At the revPBE+D3(BJ) level, Bi1 Tl1 (Pm-3m) (at 1 GPa) shows a V/N of 29 Å³/atom.
At the PBEsol level, Ag1 Hg1 Na1 O2 (I4mm) (at 5 GPa) shows a V/N of 14 Å³/atom.
According to EAM (force field), L10 NiFe (+0.75% uniaxial strain along [001]) has a V/N of 10 Å³/atom. In the lab, unstrained NiFe (P4/mmm) shows a volume of 11.49 Å³/atom (diffraction).
At the GFN1-xTB (tight binding) level, C1 Ge3 Si3 Sn1 (Cm) (-0.75% biaxial strain in the (001) plane) shows a V/N of 20 Å³/atom.
At the PBEsol level, Cr1 F6 Zn1 (R-3) shows a V/N of 12 Å³/atom.
According to PBE, BaTiO3 (Amm2) (+1.5% uniaxial strain along [100]) has a V/N of 13 Å³/atom. In the lab, unstrained BaTiO3 (Amm2) shows a volume of 12.85 Å³/atom (diffraction).
At the GFN1-xTB (tight binding) level, Mo2 S1 Se3 (P3m1) (remark: doubtful: it relaxed to a cell whose proportions differ from the given one's by over 8%) shows a V/N of 20 Å³/atom.
According to vdW-DF-cx, Co2NiGe6 (P-3m1) has a V/N of 15 Å³/atom.
According to r2SCAN, nickel disilicide (Fm-3m) has a V/N of 13 Å³/atom. In the lab, it shows a volume of 13.17 Å³/atom (diffraction).
According to PBE, Fe1 Ni2 (Cmcm) has a V/N of 11 Å³/atom.
At the PBE level, Lu2 Nb1 O8 Ta1 (P2) shows a V/N of 12 Å³/atom.
According to PBEsol, S1 Se3 Sn6 Te2 (P3m1) has a V/N of 27 Å³/atom.
At the PET-OMAD-S (machine-learned potential) level, TaTiSi2 (Cmmm) shows a V/N of 15 Å³/atom.
At the LDA level, SC16 gallium arsenide (Pa-3) (-3% biaxial strain in the (111) plane) shows a V/N of 20 Å³/atom. In experiments on unstrained GaAs (F-43m), the volume is 22.59 Å³/atom (diffraction).
At the PBE level, S4 Sn1 Zr1 (P-4m2) shows a V/N of 22 Å³/atom.
At the PBE level, omeiite (OsAs2) shows a V/N of 17 Å³/atom. As measured, it has a volume of 16.82 Å³/atom (diffraction).
According to PBE, manganese selenide (P63/mmc) (+1.5% biaxial strain in the (10-10) plane) has a V/N of 19 Å³/atom. In the lab, unstrained MnSe (P63mc) shows a volume of 24.70 Å³/atom (diffraction).
According to MACE-MPA-0 (machine-learned potential), KBiCrO3 (Imm2) (remark: doubtful: it relaxed to a cell whose proportions differ from the given one's by over 8%) has a V/N of 16 Å³/atom.
According to PBEsol+D3(BJ), Ca1 P2 Zn2 (P-3m1) (+2% biaxial strain in the (0001) plane) has a V/N of 18 Å³/atom. When unstrained Ca1 P2 Zn2 (P-3m1) is measured, the volume is 19.31 Å³/atom (diffraction).
According to PBE, Ge2 Ni3 Pt5 Si6 (Pm) (+1.2% uniaxial strain along [100]) has a V/N of 15 Å³/atom.
At the PBE+D3(BJ) level, S1 Te1 W1 (R3m) shows a V/N of 20 Å³/atom.
At the SevenNet-l3i5 (machine-learned potential) level, PZT 50/50 (P4/mmm) shows a V/N of 14 Å³/atom.
At the PBEsol level, In1 Sb1 Se1 Te2 (Imm2) shows a V/N of 28 Å³/atom.
According to SevenNet-l3i5 (machine-learned potential), O4 Si1 Zr1 (Cmmm) has a V/N of 11 Å³/atom. Experiment gives O4 Si1 Zr1 (I41/amd) a volume of 10.91 Å³/atom (diffraction).
According to PET-OMat-S (machine-learned potential), B2 RuZr (Pm-3m) has a V/N of 17 Å³/atom. When it is measured, the volume is 17.21 Å³/atom (diffraction).
According to MACE-MPA-0 (machine-learned potential), Al1 Be1 (Pm-3m) has a V/N of 12 Å³/atom.
According to PBEsol, As1 Ga1 In3 P3 (R3m) (-1% biaxial strain in the (0001) plane) has a V/N of 24 Å³/atom.
According to PBE, ellisite (Tl3AsS3) has a V/N of 29 Å³/atom. As measured, it has a volume of 26.41 Å³/atom (diffraction).
At the PET-OMat-S (machine-learned potential) level, B1 Fe1 Ni1 (Ima2) (+1.2% biaxial strain in the (001) plane) shows a V/N of 9 Å³/atom.
According to GFN1-xTB (tight binding), Ag2HgI4 (I-4) has a V/N of 37 Å³/atom. As measured, it has a volume of 36.01 Å³/atom (diffraction).
At the MACE-MPA-0 (machine-learned potential) level, Cd2SeTe (R3m) shows a V/N of 33 Å³/atom.
According to PET-OMat-S (machine-learned potential), Ge1 Si3 Ti1 Zr1 (C2) (-3% biaxial strain in the (001) plane) has a V/N of 15 Å³/atom.